Calculated properties

formula	space group	case	functional	remark	result	measured
ZrPbO3	Amm2, orthorhombic	at 1.5 GPa	DFT (PBEsol)	-	volume 14.3 Å³ per atom	ZrPbO3 (Amm2) at ambient pressure: volume 14.36 Å³/atom (diffraction)
VReS4	-	sheet, on the lattice of MoReS4	DFT (PBEsol)	-	⟨d_NN⟩ 2.343 angstrom; thickness d from the bottommost to the topmost atom 3.029 angstrom; average nearest-neighbor distance at the 6-coordinate V site 2.339 angstrom	-
AuAgO	Cmme, orthorhombic	-	DFT (PBEsol)	-	volume 17.1 Å³ per atom	-
CuCsSe2	Cmcm, orthorhombic	-	DFT (PBEsol)	doubtful	ε_s 9.0	-
LiAu	P63/mmc, hexagonal	on the lattice of AuSn	DFT (PBEsol)	-	electronic DOS in a window of about ±0.2 eV centered on the Fermi energy 0.286 states/eV per atom; mean carrier speed at the Fermi energy 7.911 10⁵ m/s	-
PtMoTe4	P-3m1	-	WC	doubtful	electronic DOS in a window of about ±0.2 eV centered on the Fermi energy 0.511 states/eV per atom	-
zinc-blende CdSe	F-43m	+2% biaxial strain in the (001) plane	r2SCAN+rVV10	-	volume 28.8 Å³ per atom	unstrained CdSe (P63mc): volume 28.05 Å³/atom (diffraction)
α-WO3	P4/nmm, tetragonal	-1% biaxial strain in the (100) plane	PBE+SOC	-	conduction-band effective mass 0.24 m_0	unstrained WO3 (P21/c): electron mass 0.9 m_e (298 K, approximate value)
Sn3Ge5	Pm	-0.5% biaxial strain in the (001) plane	DFT (PBEsol)	-	electronic DOS in a window of about ±0.2 eV centered on the Fermi energy 0.119 states/eV per atom; elastic strain energy 0.573 meV/atom; avg. in-plane stress (+ = tension) -0.558 GPa	-
SrLa2HfO6	P21/c	-	MACE-MPA-0 (machine-learned potential)	-	Voigt–Reuss–Hill shear modulus 52.15 GPa; Young's modulus (Voigt–Reuss–Hill average) 134.3 GPa; isotropic Poisson ratio (VRH) 0.288; longitudinal sound velocity v_l (polycrystalline) 5.069 km/s; transverse sound velocity v_t of the polycrystalline aggregate 2.766 km/s; Debye temperature from elastic constants 367.7 K	-
ordered Sn0.25Si0.25Ge0.5	P-4m2, tetragonal	-	DFT (PBEsol)	-	C44 49.10 GPa; isotropic Poisson ratio (VRH) 0.241; empirical-model Hv 6.043 GPa; longitudinal sound velocity v_l (polycrystalline) 4.880 km/s; transverse sound velocity v_t of the polycrystalline aggregate 2.851 km/s; Debye temperature from elastic constants 323.6 K	-
ScGa2AlO6	R3	-	MACE-MPA-0 (machine-learned potential)	-	Voigt–Reuss–Hill shear modulus 86.71 GPa; Young's modulus (Voigt–Reuss–Hill average) 225.5 GPa; C11 343.0 GPa; C12 156.1 GPa; C13 107.8 GPa; C33 282.2 GPa	-
Ta2O5	Pmm2, orthorhombic	-	r2SCAN+rVV10	-	calculated band-gap energy 2.46 eV	Ta2O5 (phase not stated): band gap 3.9 eV
ZrTiO4	P-4m2	at 5 GPa	DFT (PBE)	-	calculated band-gap energy 2.48 eV	ZrTiO4 (alloy, Pbcn) at ambient pressure: band gap 3.65 eV (diffuse reflectance at room temperature)
Nb2AlScO8	C222, orthorhombic	-	HSE06 hybrid DFT	-	calculated band-gap energy 3.20 eV	-
InRhLi2	F-43m, cubic	-	DFT (PBEsol)	-	volume 15.1 Å³ per atom	-
NaH2As3O9	P-1, triclinic	-1% biaxial strain in the (001) plane	DFT (PBEsol)	-	elastic strain energy 0.963 meV/atom; avg. in-plane stress (+ = tension) -1.025 GPa	-
ordered Hf0.5Zr0.5N	R-3m, rhombohedral	-2.25% biaxial strain in the (0001) plane	DFT (PBEsol)	-	electronic DOS in a window of about ±0.2 eV centered on the Fermi energy 0.290 states/eV per atom; mean carrier speed at the Fermi energy 8.376 10⁵ m/s; elastic strain energy 18.50 meV/atom; avg. in-plane stress (+ = tension) -11.55 GPa	-
marcasite-type OsP2	Pnnm, orthorhombic	-	DFT (PBE)	-	formation enthalpy -0.54 eV atom⁻¹	formation enthalpy -33 kcal/mol (298 K)
Ti2CrMnO6	R3, rhombohedral	-	vdW-DF2	doubtful: it includes the strain energy of another functional's geometry	formation enthalpy -2.75 eV atom⁻¹	-
NiFe5	R-3m, rhombohedral	-0.8% biaxial strain in the (11-20) plane	DFT (PBE)	-	magnetic moment 2.29 μB/atom	-
NiO	R-3m	-	DFT-LDA	-	maximum local spin moment 1.189 μ_B	ordered moment 2 μB (rhombohedral, for Ni, neutron diffraction)
PtSnS4	P-3m1, trigonal	-	PET-MAD-S 1.6 (machine-learned potential)	doubtful: it includes the strain energy of another functional's geometry	formation enthalpy -0.49 eV atom⁻¹	-
Ba2CaWO6	I4/m	-	r2SCAN meta-GGA	-	lattice parameter a 5.937 angstrom; lattice parameter c 8.464 angstrom; crystal density 6.619 g/cm³; ⟨d_NN⟩ 2.144 angstrom; shortest Ca–X distance (X in the first shell) 2.298 angstrom; distance from calcium to the furthest atom in its first coordination sphere 2.298 angstrom	a = 5.93, c = 8.397 Å (diffraction)
ordered Sn0.5Ge0.5Sb2Te4	Cm, monoclinic	-1.5% biaxial strain in the (100) plane	PBE+D3(BJ)	-	distance from tin to the furthest atom in its first coordination sphere 3.289 angstrom; ε_⊥ (normal to the (100) plane) 1.762 %	-
Fe2PBr	P4mm, tetragonal	spins alternating (110) planes	PBE+D3(BJ)	-	crystal density 5.267 g/cm³; ⟨d_NN⟩ 2.264 angstrom	-
ordered Ti0.5Hf0.5O2	Pnc2, orthorhombic	-	DFT (PBEsol)	-	volume 11.1 Å³ per atom	-
AlCrTiC	P-3m1, trigonal	-	WC	-	volume 12.3 Å³ per atom	-
ordered In0.75Ga0.25P	P-43m, cubic	-	DFT (PBEsol)	-	volume 24.0 Å³ per atom	-
HfZrSe3Te	P3m1	-1% biaxial strain in the (0001) plane	rev-vdW-DF2	-	electronic DOS in a window of about ±0.2 eV centered on the Fermi energy 0.211 states/eV per atom	-
AuCs2O4	I4/mmm, tetragonal	-	DFT (PBEsol)	-	electronic DOS in a window of about ±0.2 eV centered on the Fermi energy 1.338 states/eV per atom	-
CuNi2	I4/mmm, tetragonal	+2% biaxial strain in the (001) plane	MACE-MPA-0 (machine-learned potential)	-	elastic strain energy 5.043 meV/atom; avg. in-plane stress (+ = tension) 3.392 GPa	-